LDA predicts that monoclinic AgMoSr₂O₆ [C2/m] (remark: doubtful: it includes the strain energy of another functional's geometry) has a formation energy of -2.36 eV per atom.
PET-MAD-S 1.6 (machine-learned potential) predicts that LaPdAuSn2 [P4/nmm] (-0.75% uniaxial strain along [110]) has an atomic volume of 23.3 Å³/atom.
PET-OMat-S (machine-learned potential) gives hexagonal LiCaGe [P6₃/mmc] a second-order elastic constant C44 of 21.20 GPa, a Poisson's ratio (Voigt–Reuss–Hill average) of 0.206, a longitudinal sound speed in the polycrystalline material of 4.728 km/s, a polycrystalline transverse sound velocity of 2.878 km/s and a Debye temperature (elastic) of 338.8 K.
GGA-PBEsol gives orthorhombic Ga₃Fe₁₃ [Amm2] (at 5 GPa) a D(E) averaged from about 0.4 eV below to about 0.4 eV above E_F of 0.920 states/eV per atom, a spin polarisation of the electronic states near the Fermi level of -14.42 % and a highest spin moment of any atom of 2.305 μ_B.
PET-MAD-S 1.6 (machine-learned potential) gives RhAsS [Pmn21] an atomic volume of 16.8 Å³/atom.
GGA-PBEsol gives orthorhombic CoRu₂W [Pmm2] an atomic volume of 13.1 Å³/atom.
HSE06+D3 predicts that triclinic C₁₆H₂₂Br₆F₂N₂Sn [P1̄] has a lattice parameter a of 7.308 Å, a b lattice parameter of 8.176 Å, a lattice constant c of 11.11 Å, a theoretical density of 2.360 g cm⁻³ and an avg. NN distance r_NN of 1.325 Å.
MS2 predicts that cubic NbCdF₆ [Fm3̄m] (on the lattice of PbNbF6) (remark: doubtful: the average over energy may be far from the value at the Fermi level itself, and can even change the other way) has a D(E) averaged from about 0.2 eV below to about 0.2 eV above E_F of 0.922 states/eV per atom.
SOGGA gives orthorhombic CrLaC₂ [Amm2] (spins 120° spiral) a highest spin moment of any atom of 0.781 μ_B and a total energy with respect to the solution started from parallel spins of 73.89 meV per Cr atom.
GGA-PBEsol predicts that Mn2Fe3Co2 [Cm] (+3.6% shear strain between [010] and [001]) has an avg. NN distance r_NN of 2.375 Å, a shortest Fe–neighbor distance in the first coordination shell of 2.373 Å and a longest center-to-vertex distance in the Fe coordination polyhedron of 2.436 Å.
GGA-PBEsol gives K2Ca2SbBi [P4mm] a bulk modulus of 19 GPa.
MS1 gives trigonal KCsTeSe [P3m1] a calculated energy band gap of 1.18 eV.
GGA-PBEsol gives hexagonal LuNaTe₂ [P6₃/mmc] a minimum optical phonon frequency ω_min at the Γ point (imaginary modes negative) of 17.84 cm^-1, a relative permittivity ε_r (electronic contribution, averaged over directions) of 7.831 and a n_avg (long-wavelength limit, mean over directions) of 2.798.
PET-OMat-S (machine-learned potential) predicts that Ga6NP5 [P3m1] (+0.5% biaxial strain in the (0001) plane) has an elastic strain energy of 0.547 meV/atom and a mean in-plane stress σ_∥ (positive = tensile) of 0.897 GPa.
PET-OMat-S (machine-learned potential) gives VAu [P4/mmm] a bulk modulus of 148 GPa.
r²SCAN gives rhombohedral Mn₃VSe₆ [R3̄] (-0.8% biaxial strain in the (0001) plane) a D(E) averaged from about 0.2 eV below to about 0.2 eV above E_F of 0.496 states/eV per atom, a spin polarisation of the electronic states near the Fermi level of 99.99 %, a highest spin moment of any atom of 4.096 μ_B, an elastic strain energy of 0.810 meV/atom and a mean in-plane stress σ_∥ (positive = tensile) of -0.760 GPa.
r²SCAN gives cubic GaCo₂V [Fm3̄m] a D(E) averaged from about 0.2 eV below to about 0.2 eV above E_F of 0.294 states/eV per atom, a Fermi-surface average of v_F of 3.344 10⁵ m/s, a spin polarisation of the electronic states near the Fermi level of 95.82 %, an isotropic shear modulus μ (Hill approximation) of 108.1 GPa, a Young's modulus E in the Hill approximation of 277.0 GPa and a second-order elastic constant C11 of 299.4 GPa.
HSE predicts that CsRuO3 [P21/c] (remark: not the ground state; doubtful) has a magnetization M of 0.20 μB per atom.
GGA-PBEsol predicts that HgCoC4N4Se4 [I-4] (+1.6% biaxial strain in the (001) plane) (remark: doubtful: it relaxed to a cell whose proportions differ from the given one's by over 8%) has an atomic volume of 21.8 Å³/atom. When unstrained HgCoC4N4Se4 (I-4) is measured, the volume is 21.00 Å³/atom (213 K, diffraction).
rVV10 gives monoclinic C₁₀H₄Br₄N₂ [Cc] (remark: without LO-TO splitting) a maximum zone-center phonon frequency (no LO-TO splitting) of 3127 cm^-1.
r²SCAN gives trigonal CuTa₂CS₂ [P3m1] a theoretical density of 9.520 g cm⁻³, an avg. NN distance r_NN of 2.225 Å, a lattice parameter a of 3.354 Å, a lattice constant c of 8.980 Å and an average Ta-site bond length (first coordination sphere) of 2.323 Å.
HSE gives trigonal Cs₆OSe₂ [P3̄m1] (at 0.5 GPa) a lattice parameter a of 8.010 Å, a lattice constant c of 6.170 Å, a theoretical density of 4.706 g cm⁻³ and an avg. NN distance r_NN of 3.013 Å.
HSE gives tetragonal NiCo₂Fe [I4̄m2] (-1.6% biaxial strain in the (001) plane) a calculated energy band gap of 0.00 eV.
HISS predicts that triclinic C₁₆H₂₂N₂O₄S [P1] (at 2 GPa) has a calculated lowest direct band-gap energy E_dir of 2.365 eV and a harmonic average of the effective mass of holes over crystal directions of 0.982 m0.